Computed values

## Pt3Ag3Te8 (No. 166), neutral point defect Te_{Ag} (6-fold site), 28-atom host supercell
HSEsol results
density of states N(E) averaged over approximately EF ± 0.4 eV: 0.358 states/eV per atom

## Pd2Sn4Sb (No. 166), point defect Cu_{Pd}, 1/8 substitution
r2SCAN+rVV10 results
density of states N(E) averaged over approximately EF ± 0.4 eV: 0.430 states/eV per atom

## Cu7BiO12 (No. 204), neutral point defect Bi_{Cu} (6-fold site), pure-element reservoirs, 40-atom supercell
PBEsol results
E_form: -0.84 eV

## HfZrCoSi2 (No. 12)
r²SCAN results
lattice parameter along the a axis: 9.842 angstrom
lattice parameter b: 3.853 angstrom
c lattice constant: 9.369 angstrom
crystal density: 8.190 g/cm3
average distance from each atom to its closest neighbor: 2.451 angstrom
angle β between the conventional lattice vectors a and c: 118.5 degrees

## Bi2Se2Te (No. 160), sheet, 3 layers thick
HSE06+D3 results
calculated band gap: 0.41 eV
experiment: bulk Bi2Se2Te (alloy, R-3m): band gap 0.25 eV (ARPES at 10-80 K)

## CsRbNiCl5 (Imm2)
SOGGA results
directionally averaged hole effective mass (harmonic mean): 1.778 mₑ
arithmetic mean of the Voigt and Reuss shear moduli: 6.54 GPa
Young's modulus E in the Hill approximation: 16.69 GPa
highest Γ-point phonon frequency of the simulation cell: 364.7 cm-1
maximum local spin moment: 0.639 Bohr magnetons
Poisson's ratio from the Hill-averaged bulk and shear moduli: 0.276

## HfIr2In (I4/mmm), neutral In-on-Hf antisite, 32-atom cell
r²SCAN results
density of states N(E) averaged over approximately EF ± 0.4 eV: 0.231 states/eV per atom

## ScZrNi2 (Fm-3m), (110) surface, 4.5 Å film
GAM results
surface energy γ: 1.62 J/m2

## Be2Hg5Te7 (No. 8), neutral point defect V_{Te} (site 1 of 7), 42-atom host supercell
mBEEF results
calculated energy gap between occupied and unoccupied states: 0.068 eV

## Cd2HgSe2Te (No. 8), neutral point defect V_{Te}, pure-element reservoirs, 36-atom supercell
HSE06 results
E_form: 1.99 eV

## rock-salt NbC (Fm-3m)
BEEF-vdW results
mean atomic volume: 11.3 A^3/atom
experiment: volume 11.16 Å³/atom (diffraction)

## Ba2FeTaO6 (No. 225), point defect Sn_{Fe}, 1/4 substitution
PBEsol+DMFT results
remark: not the ground state
largest persistent d-electron local moment in the paramagnet: 4.731 Bohr magnetons
highest instantaneous on-site magnetic moment of the d electrons: 4.756 Bohr magnetons

## YSc2Al (No. 99), point defect Pb_{Al}, 1/8 substitution
r2SCAN+rVV10 results
energy of substitution: -0.08 eV

## UNi2 (No. 194), point defect La_{U}, 1/12 substitution
PBEsol results
lattice parameter along the a axis: 4.857 angstrom
c lattice constant: 8.173 angstrom
average distance from the impurity site to the 16 nearest atoms: 2.962 angstrom
ΔV_atom/V_atom: 1.251 %

## NaIn2I3 (No. 71), (001) slab, film 7.2 angstroms in thickness
LDA results
calculated minimum direct band gap: 1.295 eV

## Au4GeBi2 (No. 11), neutral point defect V_{Bi} (next to 6 Au and 1 Ge), 28-atom host supercell
HSE06 results
density of states N(E) averaged over approximately EF ± 0.4 eV: 0.346 states/eV per atom

## Y2Pd3RhGe4 (No. 21)
HISS results
density of states N(E) averaged over approximately EF ± 0.4 eV: 0.345 states/eV per atom

## 2H-CuGaO2 (No. 194), point defect Ti_{Ga}, 1/8 substitution
SevenNet-0 (machine-learned potential) results
energy of substitution: -2.91 eV

## Sc3ZnS (No. 63)
r²SCAN results
density of states N(E) averaged over approximately EF ± 0.4 eV: 0.685 states/eV per atom
arithmetic mean of the Voigt and Reuss shear moduli: 47.41 GPa
Young's modulus E in the Hill approximation: 119.2 GPa
Poisson's ratio from the Hill-averaged bulk and shear moduli: 0.257
speed of sound (longitudinal, polycrystalline): 6.134 km s⁻¹
isotropic aggregate VS: 3.509 km s⁻¹

## Hg2Zn2S3Te (No. 156), (11-20) slab, film 10.1 angstroms in thickness
r²SCAN results
IP: 5.23 eV

## SnSeTe (No. 62)
r²SCAN results
density of states N(E) averaged over approximately EF ± 0.4 eV: 0.239 states/eV per atom

## Zr2Mo3Ge4 (No. 14), (010) slab, film 10.2 angstroms in thickness
r²SCAN results
surface energy γ: 1.89 J/m2

## Ni4ZnO8 (No. 166), neutral point defect V_{O} (3-fold site), 26-atom host supercell
HSE06 results
remark: not the ground state
net μ_spin per cell: 6 Bohr magnetons
maximum local spin moment: 1.719 Bohr magnetons

## CuGa3As2Te2 (P-4m2)
r2SCANh results
calculated largest gap near EF: 0.867 eV
calculated energy gap between occupied and unoccupied states: 0.867 eV